Formula	Space group	Case	Theory	Result	lab value
hafnium aluminum carbide HfAl$_{4}$C$_{4}$	R$\bar{3}$m	-	DFT-r2SCAN	net magnetization 0.00 μB per atom	-
Hf$_{3}$ZrB$_{4}$N	Pmmm	-	DFT-PBEsol	ΔE$_{f}$ -1.16 eV/atom	-
copper niobium oxide Cu$_{2}$Nb$_{4}$O$_{11}$	Cc	-	DFT-r2SCAN	ΔE$_{f}$ -2.43 eV/atom	-
IrSbAs	P2$_{1}$/c	-	r2SCAN+rVV10	volume 19.8 Å³/atom	-
GaAl(BO$_{3}$)$_{2}$	R$\bar{3}$	-	DFT-r2SCAN	ΔE$_{f}$ -2.65 eV/atom	-
GeO$_{2}$	I4$_{1}$/amd	-	DFT-HSE06	calculated minimum direct band gap 5.21 eV; calculated E$_{gap}$ with SO coupling 4.56 eV; ρ$_{calc}$ 5.62 g cm⁻³; E$_{hull}$ (compound itself excluded from the hull) 67 meV/atom	GeO2 (rutile, P42/mnm): band gap 4.68 eV (10 K, optical absorption); GeO2 (tetragonal, P42/mnm): density 6.239 g/cm³ (298 K)
(100)-oriented intermetallic UCo surface	I2$_{1}$3	NSP calculation	DFT-r2SCAN	E$_{vac}$ − E$_{F}$ 4.14 eV	-
bismuth zirconium titanium oxide Bi$_{8}$Zr$_{3}$Ti$_{5}$O$_{28}$	P1	-	r2SCANh	ε$_{inf}$ 5.44; lowest optical phonon frequency at Γ 32 1/cm; maximum phonon frequency ω$_{max}$ at Γ (with NAC) 796 1/cm	-